BiTe (bismuth monotelluride) [R-3m], +1.5% equibiaxial strain in (0001) by GFN1-xTB (tight binding) (remark: doubtful: it relaxed to a cell whose proportions differ from the given one's by over 8%) => E(ε) − E(0) 2.574 meV atom⁻¹, avg. in-plane stress (+ = tension) 0.725 GPa
ZrSi4C5 [R3m] by GFN1-xTB (tight binding) => calculated bandgap 1.07 eV
InP (indium phosphide) by PBE+D4 => directional harmonic mean hole mass ⟨1/mh*⟩⁻¹ 0.123 m_0; vs experimental value: hole mass 0.56 m_e (300 K)
CaSrSn2O6 [I-42m] by r2SCAN+rVV10 => electron effective mass 0.32 m_0
PbZnTe2 [I4/mcm] by PET-OMAD-S (machine-learned potential) (remark: doubtful) => lowest zone-center optical phonon frequency (negative if imaginary) -95.62 cm⁻¹
Nb2PtNiSi2 [R-3m], on the lattice of Nb2CoNiSi2 by TPSS => calculated bandgap 0.00 eV
PtNiGeSi [Pm], -2.4% equibiaxial strain in (001) by PBE => calculated bandgap 0.00 eV
HfTi3O8 [C2/m], +1.2% equibiaxial strain in (001) by PBE => a 9.499 Å, unit-cell edge length b 6.165 Å, c-axis length 4.644 Å, crystallographic density Dx 5.496 g/cm^3, mean nearest-neighbour (NN) spacing 1.988 Å, shortest Ti nearest-neighbour distance 1.965 Å
TaNbO5 [C2/m], uniaxial [010] strain of -3.6%, laterally clamped by r2SCAN => mean nearest-neighbour (NN) spacing 1.885 Å, shortest Ta nearest-neighbour distance 1.888 Å, maximum first-shell bond length around tantalum 2.168 Å
ZrNiSi2 [Pmn21], under biaxial strain of -1.5% in the (010) plane, other dimensions fixed by MACE-MPA-0 (machine-learned potential) => E(ε) − E(0) 7.487 meV atom⁻¹, avg. in-plane stress (+ = tension) -5.870 GPa
B1 indium nitride by SevenNet-l3i5 (machine-learned potential) => Debye characteristic temperature from elastic data 452.5 K; vs experimental value: InN (P63mc): Debye temperature 660 K (calorimetric, fit over narrow temperature range, heat capacity Debye fit)
In4Te2SeS [P3m1] by LDA (remark: doubtful) => single-crystal elastic constant C44 10.17 GPa, VRH Poisson's ratio 0.292
EuGe2-type CaSi2 [P-3m1] by r2SCAN (remark: doubtful: differences from other cells or methods may come from unequal k-meshes, smearings or other settings; without LO-TO splitting) => maximum zone-center phonon frequency (no LO-TO splitting) 439 cm⁻¹; vs experimental value: CaSi2 (layered Zintl phase, R-3m): highest zone-centre phonon 415 cm⁻¹ (powder, Raman spectroscopy)
SrPbZr2O6 [I-42m] by MACE-MPA-0 (machine-learned potential) => atomic volume 14.5 Å^3/atom
Ta2O5 (tantalum pentoxide) [Pmmn] by SevenNet-l3i5 (machine-learned potential) => atomic volume 14.2 Å^3/atom; vs experimental value: Ta2O5 (Pmmm): volume 12.73 Å³/atom (diffraction)
PdPtCo2O4 [C2/m] by LDA => shortest Co nearest-neighbour distance 1.862 Å, maximum first-shell bond length around cobalt 1.871 Å
CoPt2NiGe4 [Pm], uniaxial strain ∥ [100]: +0.8% by vdW-DF-C09 => DOS within ~0.2 eV of EF 0.363 states/eV per atom, E(ε) − E(0) 0.243 meV atom⁻¹, axial stress under uniaxial loading (tensile positive) 0.739 GPa
PtCuAl [P3m1] by PBEsol (remark: without LO-TO splitting) => maximum zone-center phonon frequency (no LO-TO splitting) 350 cm⁻¹
TaMoTe4, free-standing 2D crystal, isotropic in-plane strain of +3% by r2SCAN+rVV10 => DOS within ~0.2 eV of EF 0.652 states/eV per atom
Zn2AsI [P-6m2], under 0.5 GPa by PBEsol => volume change -0.895 %
GaAl2As3 [P3m1] by SevenNet-0 (machine-learned potential) => atomic volume 23.6 Å^3/atom
TaSiC2 [Pm] by PBE => formation energy from the elements 0.06 eV atom⁻¹
Ge2CO6 [C222], under 5 GPa by AM05 (remark: doubtful) => directional harmonic mean hole mass ⟨1/mh*⟩⁻¹ 2.774 m_0
HfNiGe2Si2 [F222] by PET-OMat-S (machine-learned potential) => formation energy from the elements -0.08 eV atom⁻¹
TiTa [Pm-3m] by PBE => atomic volume 17.5 Å^3/atom
HfZrVN3 [P-3m1], P-3m1 configuration, 33% heteroatomic pairs by MS2 (remark: doubtful: it includes the strain energy of another functional's geometry) => formation energy from the elements -1.56 eV atom⁻¹
Ga2Al3BAs6 [P3m1] by PET-OMAD-S (machine-learned potential) => formation energy from the elements -0.20 eV atom⁻¹
SrSc2NbO6 [R32], at 1.5 GPa by PBE => atomic volume 13.0 Å^3/atom
TiS2 (titanium disulfide), free-standing 2D crystal by PET-MAD-S 1.6 (machine-learned potential) => average in-plane Young's modulus of the sheet 70.63 N/m
Mn2CoNiSb2 [R3m], under 12 GPa by PBEsol => a 3.976 Å, c-axis length 19.53 Å, crystallographic density Dx 8.778 g/cm^3, mean nearest-neighbour (NN) spacing 2.426 Å, shortest Sb nearest-neighbour distance 2.423 Å, maximum first-shell bond length around antimony 2.454 Å
wurtzite CdTe [P63mc] by PBE (remark: without LO-TO splitting) => maximum zone-center phonon frequency (no LO-TO splitting) 136 cm⁻¹; vs experimental value: CdTe (F-43m): highest zone-centre phonon 141 cm⁻¹ (Raman scattering)
Ga2PAs [P-4m2], strained +0.75% in shear between [110] and [001] by PBE (remark: doubtful) => ε∞ (isotropic average) 12.81, orientationally averaged refractive index in the long-wavelength limit 3.579